{"formula": "AlInS₂Se", "sg": "No. 9", "xc": "DFT-r2SCAN", "static dielectric constant ε0": 7}
{"formula": "SnSTe", "sg": "No. 186", "xc": "r²SCAN+D3(BJ)", "remark": "without LO-TO splitting", "highest Γ-point phonon frequency [cm^-1]": 287}
{"formula": "TaB", "sg": "No. 63", "case": "shear strain of +3% between the [100] and [010] directions", "xc": "DFT-HSE06", "remark": "without LO-TO splitting", "highest Γ-point phonon frequency [cm^-1]": 608}
{"formula": "Ba₄PC", "sg": "No. 10", "xc": "DFT-r2SCAN", "average volume per atom [Å^3/atom]": 46}
{"formula": "ZnAl₂O₄ spinel", "sg": "No. 227", "xc": "r²SCAN+D3(BJ)", "average volume per atom [Å^3/atom]": 9, "expt.": "volume 9.44 Å³/atom (diffraction)"}
{"formula": "W₅TaAl₂", "sg": "No. 115", "xc": "DFT-HSE06", "average volume per atom [Å^3/atom]": 16}
{"formula": "SrAuCuSi₂", "sg": "No. 119", "case": "uniaxially strained by -0.8% along [001]", "xc": "DFT-HSE06", "average volume per atom [Å^3/atom]": 19}
{"formula": "Mg₄IrPtSi₂", "sg": "No. 187", "xc": "DFT-HSE06", "remark": "doubtful: it includes the strain energy of another functional's geometry", "formation energy per atom [eV atom⁻¹]": -0.7}
{"formula": "CaHfPt₂Sn", "sg": "No. 119", "xc": "DFT-HSE06", "calculated E_gap [eV]": 0.0}
{"formula": "AgGa4AlTe8", "sg": "P-42m", "xc": "DFT-PBEsol", "bulk modulus K [GPa]": 33}
{"formula": "Ba2Au3Pb", "sg": "Pmm2", "xc": "DFT-r2SCAN", "N(E) within ~0.2 eV of EF [states/eV per atom]": 0.430}
{"formula": "PdAg", "sg": "No. 187", "xc": "BEEF-vdW", "formation energy per atom [eV atom⁻¹]": -0.1}
{"formula": "ZrMo₂AlN₄", "sg": "No. 156", "xc": "DFT-r2SCAN", "N(E) within ~0.2 eV of EF [states/eV per atom]": 0.401}
{"formula": "HgZn4Te5", "sg": "Imm2", "xc": "DFT-r2SCAN", "average volume per atom [Å^3/atom]": 30}
{"formula": "LiVCoAl", "sg": "No. 216", "case": "-2.4% biaxial strain parallel to (001)", "xc": "DFT-PBEsol", "average volume per atom [Å^3/atom]": 11}
{"formula": "chalcopyrite CuGaS₂", "case": "-1.5% biaxial strain parallel to (001)", "xc": "GW (G0W0@HSE06)", "calculated E_gap [eV]": 2.2, "expt.": "unstrained CuGaS2 (chalcopyrite, I-42d): band gap 2.38 eV (298 K)"}
{"formula": "Fr₂GeCl₄", "sg": "No. 139", "xc": "DFT-HSE06", "density ρ [g/cm^3]": 4.355, "mean nearest-neighbour (NN) spacing [Å]": 2.939, "a [Å]": 5.349, "cell length c [Å]": 17.60, "Ge-site bond length averaged over the 6 nearest neighbours [Å]": 2.674}
{"formula": "HfTi₂S₆", "sg": "No. 148", "xc": "HSE06+D3", "average volume per atom [Å^3/atom]": 20}
{"formula": "NiBiIn4", "sg": "P4/mmm", "xc": "DFT-HSE06", "N(E) within ~0.2 eV of EF [states/eV per atom]": 0.354}
{"formula": "B₅N₄P", "sg": "No. 82", "xc": "GFN1-xTB (tight binding)", "conduction-band effective mass [m_0]": 0.75}
{"formula": "NaAsS₂", "sg": "No. 6", "xc": "r²SCAN+rVV10", "average volume per atom [Å^3/atom]": 22, "expt.": "NaAsS2 (P21/c): volume 23.13 Å³/atom (diffraction)"}
{"formula": "LaSnSbO6", "sg": "P312", "xc": "PET-MAD-S 1.6 (machine-learned potential)", "polycrystalline shear modulus in the Voigt-Reuss-Hill approximation [GPa]": 59.52, "VRH Young's modulus [GPa]": 155.4, "C11 [GPa]": 256.4, "C12 [GPa]": 124.2, "C13 [GPa]": 85.79, "C33 [GPa]": 151.5}
{"formula": "RuCu", "sg": "No. 141", "xc": "PET-OMat-S (machine-learned potential)", "C44 [GPa]": 54.82, "Voigt-Reuss-Hill Poisson ratio ν_VRH": 0.367, "polycrystalline P-wave velocity [km/s]": 5.171, "polycrystalline transverse sound velocity [km/s]": 2.373, "θD from the mean sound velocity [K]": 339.3}
{"formula": "In₄AlN₄Sb", "sg": "No. 160", "xc": "rev-vdW-DF2", "N(E) within ~0.2 eV of EF [states/eV per atom]": 0.159}